MnP-type zirconium monotelluride, P = 2 GPa
functional: HSE12s
density of states within about 0.2 eV of the Fermi level: 0.313 states/eV per atom

orthorhombic Si2CN4 (Aea2, No. 41), +0.5% strain applied along the [010] axis
functional: hybrid DFT (HSE06)
remark: doubtful
hole mass (harmonic mean over directions): 1.921 m_e

tetragonal Sr4TeSe3 (P4/mmm, No. 123)
functional: SevenNet-0 (machine-learned potential)
formation energy: -2.0 eV per atom

Ba5Ga5Sn (P-6m2), +2.4% biaxial strain in the (0001) plane
functional: DFT (r2SCAN)
lattice constant a: 6.214 Å
lattice constant c: 10.66 Å
density: 5.376 g/cm³
mean distance to the nearest neighbour: 3.136 Å
shortest distance from Ba to its first shell of neighbours: 3.499 Å
longest distance from Ba to its first shell of neighbours: 4.369 Å
observed: unstrained Ba5Ga5Sn (P-6m2): a = 5.995, c = 10.86 Å (diffraction)

cubic Ag3TeSe4 (Pm-3m, No. 221), C2/m configuration, 50% heteroatomic pairs
functional: PET-OMAD-S (machine-learned potential)
shear modulus (Hill average): 15.92 GPa
Young's modulus (Hill average): 44.89 GPa
highest zone-centre vibration of the computed cell: 163.4 cm⁻¹
energy relative to the C2/m order with 42% unlike pairs: 19.13 meV/atom
Poisson's ratio (Hill average): 0.410

tetragonal Pt2Cu3 (I4/mmm, No. 139)
functional: hybrid DFT (HSE06)
bulk modulus: 175 GPa

rhombohedral RbOsF6 (R-3m, No. 166)
functional: MS-B86bl
largest spin moment on one atom: 2.246 μB

trigonal Ba2NiCu3Si2 (P3m1, No. 156)
functional: DFT (PBEsol)
formation energy: -0.3 eV per atom

trigonal TiTaSTe3 (P3m1, No. 156)
functional: r2SCAN+D3(BJ)
volume: 25 Å³ per atom

triclinic SrAg2SiO3Se (P1, No. 1)
functional: hybrid DFT (HSE06)
remark: doubtful
calculated band gap: 2.1 eV

rhombohedral SrCa3Hf4Sb8 (R-3m, No. 166)
functional: hybrid DFT (HSE06)
density of states within about 0.4 eV of the Fermi level: 0.158 states/eV per atom

tetragonal TiRu5Al4 (P4/mmm, No. 123), P = 2.5 GPa
functional: hybrid DFT (HSE06)
density of states within about 0.2 eV of the Fermi level: 0.427 states/eV per atom

tetragonal Ta3Ag2 (I4/mmm, No. 139)
functional: MACE-MPA-0 (machine-learned potential)
elastic constant C44: 67.80 GPa
Poisson's ratio (Hill average): 0.354
longitudinal speed of sound in a polycrystal: 3.490 km/s
transverse speed of sound in a polycrystal: 1.659 km/s
elastic Debye temperature: 212.3 K

rhombohedral Y4SeO2 (R-3m, No. 166)
functional: DFT (PBEsol)
remark: without LO-TO splitting
highest zone-center phonon: 342 cm⁻¹

cubic Mg2Y6N (Fm-3m, No. 225)
functional: DFT (PBEsol)
bulk modulus: 53 GPa

WCo3Al2 (P4/mmm)
functional: EAM (force field)
remark: doubtful: it relaxed to a cell whose proportions differ from the given one's by over 8%
bulk modulus: 122 GPa